DFT results

- ScGaBr<sub>6</sub> (Fm-3m): SevenNet-l3i5 (machine-learned potential) shear modulus (Hill average) 12.08 GPa, Young's modulus (Hill average) 31.78 GPa, elastic constant C11 56.03 GPa, elastic constant C12 14.89 GPa, elastic constant C44 8.34 GPa, Poisson's ratio (Hill average) 0.315
- FeMo (P4/nmm): DFT-r2SCAN (remark: not the ground state) density 9.110 g/cm³, mean distance to the nearest neighbour 2.595 Å, lattice constant a 3.081 Å, lattice constant c 5.828 Å, mean distance from the Fe site to its 8 nearest neighbours 2.595 Å; vs lab value: FeMo (P42/mnm): density = 9 g/cm³
- Ir<sub>2</sub>Co<sub>5</sub> (R-3m), +2.25% biaxial (0001) strain at constant perpendicular cell length: DFT-PBEsol density of states within about 0.2 eV of the Fermi level 1.374 states/eV per atom, spin polarisation near the Fermi level -32.45 %, largest spin moment on one atom 1.761 μB, mean in-plane stress, positive in tension 13.37 GPa
- germanium-III: mBJ calculated smallest direct gap 0.810 eV
- Heusler MnCo<sub>2</sub>Ge: DFT (LDA) density of states within about 0.2 eV of the Fermi level 0.322 states/eV per atom, mean Fermi velocity 5.041 10⁵ m/s, spin polarisation near the Fermi level 92.37 %, largest spin moment on one atom 3.235 μB; vs lab value: ordered moment = 3.25 μB (for Mn, XMCD)
- Ca<sub>2</sub>SiTe<sub>4</sub> (P2<sub>1</sub>/m): vdW-DF-C09 hole mass (harmonic mean over directions) 0.403 m_e
- Ru<sub>2</sub>CoAl (P4/mmm): DFT-PBEsol longitudinal speed of sound in a polycrystal 6.454 km/s, transverse speed of sound in a polycrystal 3.428 km/s, elastic Debye temperature 490.8 K
- CuNbO<sub>3</sub> (C2/m), +1.5% uniaxial deformation along [001]: PET-MAD-S 1.6 (machine-learned potential) energy relative to the unstrained cell 0.712 meV/atom, uniaxial stress, positive in tension 1.083 GPa
- K<sub>5</sub>CuO<sub>2</sub>Te (P4/mmm): WC calculated band gap 1.23 eV
- Rh<sub>6</sub>Pt (C2/m), +0.8% uniaxial deformation along [010]: DFT-PBEsol density of states within about 0.2 eV of the Fermi level 1.380 states/eV per atom, energy relative to the unstrained cell 0.859 meV/atom, uniaxial stress, positive in tension 2.519 GPa
- Ni<sub>2</sub>AgIn<sub>2</sub> (P3m1): DFT-r2SCAN density of states within about 0.2 eV of the Fermi level 0.546 states/eV per atom
- Au<sub>2</sub>NiSn (P4/mmm): DFT-HSE06 density of states within about 0.2 eV of the Fermi level 0.398 states/eV per atom
- CBr<sub>4</sub>N<sub>2</sub>S<sub>3</sub> (Pna2<sub>1</sub>), at a pressure of 1 GPa: HSE06+D3(BJ) (remark: doubtful) hole mass (harmonic mean over directions) 2.294 m_e
- TiRh2B4 (Immm): DFT-PBEsol (remark: doubtful) density of states within about 0.2 eV of the Fermi level 0.348 states/eV per atom
- Nb<sub>2</sub>Rh<sub>2</sub>AlSb (I-42d): PET-OMAD-S (machine-learned potential) lowest optical phonon at the zone centre (negative if imaginary) 119.3 cm⁻¹
- TiMn<sub>4</sub>Mo<sub>5</sub> (P4/mmm): DFT-r2SCAN (remark: doubtful) density of states within about 0.2 eV of the Fermi level 0.986 states/eV per atom, spin polarisation near the Fermi level 40.54 %, shear modulus (Hill average) 47.65 GPa, Young's modulus (Hill average) 129.5 GPa, elastic constant C11 210.5 GPa, elastic constant C12 132.4 GPa
- CoCu7 (P-6m2): SevenNet-0 (machine-learned potential) energy of formation 0.22 eV/atom
- ordered Ta<sub>0.1</sub>Nb<sub>0.9</sub> (P4/mmm), +2% biaxial (001) strain at constant perpendicular cell length: DFT-r2SCAN (remark: doubtful: the k-mesh, or the interpolation on it, may be too coarse) density of states within about 0.2 eV of the Fermi level 1.588 states/eV per atom
- CuCdGaS<sub>3</sub> (Cm): DFT-r2SCAN volume 20.7 Å³/atom
- copper zinc tin sulfide (Fmm2): DFT-r2SCAN energy relative to the I-4 order 2.765 meV/atom
- VSn<sub>2</sub>TaO<sub>8</sub> (Immm): DFT-PBEsol lowest optical phonon at the zone centre (negative if imaginary) 71.82 cm⁻¹
- molybdenum diselenide (P-6m2), at a pressure of 2 GPa: rev-vdW-DF2 mean electron mass 0.54 m_e; vs lab value: MoSe2 (P63/mmc): electron mass = 0.8 m_e (monolayer)
- CsCuZnSe<sub>2</sub> (Cmme): DFT-r2SCAN density 5.037 g/cm³, mean distance to the nearest neighbour 2.597 Å, lattice constant a 6.240 Å, lattice constant b 14.18 Å, lattice constant c 6.256 Å, mean distance from the Cu site to its 2 nearest neighbours 2.267 Å
- monoclinic cobalt monogermanide: SevenNet-l3i5 (machine-learned potential) volume 13.4 Å³/atom